Calculated properties

| Crystal | Space group | Theory | Remark | Result | expt. |
|---|---|---|---|---|---|
| C14H10BrNS | P-1 | r²SCAN+rVV10 | - | hole effective mass at 18° from [1$\bar{1}$1] 1.6 m₀; effective mass of holes at 18° to the b-axis 2.8 m₀; hole effective mass at 27° from [10$\bar{1}$] 11 m₀ | - |
| hexagonal ZrCuIn | P6$_{3}$mc, no. 186 | r2SCAN | - | CIELAB lightness L* 75; a* -2; CIELAB b* 0.00; colour coordinate C* (CIELAB) 2 | - |
| NiMn5O12 | C2/m | r²SCAN+U+rVV10 | - | Ni 3d electron count per atom (filled states) 8.0; barycentre of the filled part of the Ni 3d band referenced to the valence band edge E$_{v}$ -3.68 eV; Mn 3d electron count per atom (filled states) 4.8; barycentre of the filled part of the Mn 3d band referenced to the valence band edge E$_{v}$ -3.86 eV; O 2p electron count per atom (filled states) 4.8; barycentre of the filled part of the O 2p band referenced to the valence band edge E$_{v}$ -2.93 eV | - |
| tetragonal TlPO$_{3}$ (thallium metaphosphate) | P$\bar{4}$2$_{1}$c, no. 114 | r2SCAN | - | splitting of the top two valence bands 0.00 eV | - |
| rhombohedral PdAu$_{2}$Sn$_{4}$ | R$\bar{3}$m, no. 166 | r2SCAN | - | rigidity modulus 16.6 GPa; Young modulus 46.8 GPa; Poisson's ratio 0.41; ρ 10.1 g cm⁻³; bulk modulus B 84.7 GPa; elastic anisotropy index Aᵁ 0.29 | - |
| monoclinic Mg$_{2}$Rh$_{2}$Ge$_{3}$ | C2/m, no. 12 | r2SCAN | metallic, and in good metals electrons carry most of the heat | B/G ratio 2.23; longitudinal sound velocity v$_{L}$ 5.21 km s⁻¹; transverse sound velocity 2.76 km s⁻¹; average acoustic velocity 3.08 km s⁻¹; Debye temperature θ$_{D}$ 360 K; minimum lattice thermal conductivity 0.92 W m⁻¹ K⁻¹ | - |
| LiUNbO6 | P21/c | r2SCAN | - | c-axis hole effective mass 6.0 m₀; hole effective mass along the b axis 6.2 m₀; effective hole mass m$_{h}$ along the reciprocal axis a* 13 m₀ | - |
| monoclinic C$_{6}$H$_{6}$AgBF$_{4}$N$_{4}$ | Pc, no. 7 | r²SCAN+rVV10 | - | ⟨V$_{Bader}$⟩(Ag) 21.6 Å^3; ⟨V$_{Bader}$⟩(B) 1.0 Å^3; ⟨V$_{Bader}$⟩(C) 9.4 Å^3; ⟨V$_{Bader}$⟩(N) 12.2 Å^3; ⟨V$_{Bader}$⟩(H) 5.1 Å^3; ⟨V$_{Bader}$⟩(F) 16.2 Å^3 | - |
| triclinic C$_{7}$H$_{12}$Li$_{2}$O$_{11}$S | P$\bar{1}$, no. 2 | r²SCAN+SOC | - | band gap E$_{g}$ including spin-orbit coupling (r2SCAN) 2.92 eV | - |
| monoclinic RbCoTaS$_{3}$ | P2$_{1}$/m, no. 11 | HSE06 | - | calculated smallest valence-to-conduction band separation at the same k-point 0.92 eV | - |
| orthorhombic SrAg$_{3}$Al$_{2}$ | Cmcm, no. 63 | r2SCAN | - | imaginary part of the interband dielectric function at 0.5 eV 59; imaginary part of the interband dielectric function at 0.75 eV 39; imaginary part of the interband dielectric function at 1 eV 27; imaginary part of the interband dielectric function at 1.25 eV 28; imaginary part of the interband dielectric function at 1.5 eV 24; imaginary part of the interband dielectric function at 2 eV 18 | - |
| monoclinic Li$_{5}$SnAs$_{3}$ | C2/c, no. 15 | r2SCAN | - | average net Bader charge per Li atom 0.87 e; average net Bader charge per Sn atom 0.66 e; average net Bader charge per As atom -1.67 e | - |
| hexagonal HfV$_{6}$Ge$_{6}$ | P6/mmm, no. 191 | r2SCAN | - | imaginary part of the interband dielectric function at 3 eV 16; imaginary part of the interband dielectric function at 5 eV 15 | - |
| orthorhombic YPt$_{2}$Al$_{4}$ | Pnma, no. 62 | r2SCAN | - | rigidity modulus 55.8 GPa; Young modulus 146 GPa; Poisson's ratio 0.31; ρ 8.04 g cm⁻³; bulk modulus B 128 GPa; elastic anisotropy index Aᵁ 0.44 | - |
| monoclinic RbTlTcBr$_{6}$ | C2/c, no. 15 | r²SCAN+rVV10 shifted to the HSE06 gap | - | calculated absorption threshold measured from the band-gap energy 0.02 eV; direct absorption onset at α = 10 μm⁻¹ 2.54 eV; direct optical absorption coefficient α at λ = 589 nm 0.00 per μm; theoretical maximum power conversion efficiency of a 0.5 μm thick solar cell from direct absorption 12.8 % | - |
| tetragonal CrNi$_{7}$ | P4/mmm, no. 123 | r2SCAN | - | ⟨V$_{Bader}$⟩(Cr) 9.6 Å^3; ⟨V$_{Bader}$⟩(Ni) 10.9 Å^3 | - |
| orthorhombic LiAu$_{2}$ | Cmcm, no. 63 | r2SCAN | - | Drude plasma energy ħΩ_p 6.22 eV; √⟨v_F²⟩ 10.5 ×10⁵ m/s; ρ·λ 14.4 ×10⁻¹⁶ Ω m²; lowest plasma frequency ω$_{p}$ 5.04 eV; maximum plasma frequency 7.13 eV; electrical resistivity times electron mean free path (ρ·λ) for transport along the best axis 11.8 ×10⁻¹⁶ Ω m² | - |
| tetragonal YPt$_{3}$Ga$_{4}$ | P4/mmm, no. 123 | r2SCAN | - | average net Bader charge per Y atom 1.88 e; average net Bader charge per Pt atom -1.47 e; average net Bader charge per Ga atom 0.63 e | - |
| monoclinic Ca$_{8}$Pt$_{2}$In | C2/m, no. 12 | r2SCAN | - | Pt 5d electron count per atom (filled states) 9.5; occupied Pt 5d band centre relative to E$_{F}$ -3.10 eV; In 5s electron count per atom (filled states) 1.7; occupied In 5s band centre relative to E$_{F}$ -5.11 eV; In 5p electron count per atom (filled states) 3.7; occupied In 5p band centre relative to E$_{F}$ -1.12 eV | - |
| garnet-type Ca$_{3}$In$_{2}$Ge$_{3}$O$_{12}$ | - | r2SCAN | - | V$_{zz}$ at the Ca nucleus -2.38 ×10²¹ V/m²; electric field gradient asymmetry η at the calcium nucleus 0.20; Ca quadrupolar coupling constant C$_{Q}$ (absolute value) 2.35 MHz; highest zero-field quadrupole resonance frequency of the Ca nuclei 0.502 MHz; V$_{zz}$ at the In nucleus 1.96 ×10²¹ V/m²; electric field gradient asymmetry η at the indium nucleus 0.00 | - |
| Tl2PbBr4 | Pbam | HSE06 | - | calculated band gap 3.3 eV | - |
| beta-lanthanum scandium borate | R32, no. 155 | r2SCAN | - | effective hole mass parallel to the ab plane 1.9 m₀; c-axis hole effective mass 2.6 m₀ | - |
| MnNiRuSn | F-43m | r²SCAN+SOC | - | spin contribution to the magnetization 1.01 T | MnNiRuSn (alloy, L2_1-type with Ni/Ru disorder on 4c/4d, Fm-3m): saturation moment per atom 0.4425 μB (3 K, SQUID magnetisation) |
| triclinic C$_{22}$H$_{30}$N$_{2}$O$_{12}$ | P$\bar{1}$, no. 2 | r²SCAN+rVV10 | - | energy above the convex hull 146 meV atom⁻¹; atomisation energy per atom 4.78 eV per atom; ρ 1.55 g cm⁻³ | - |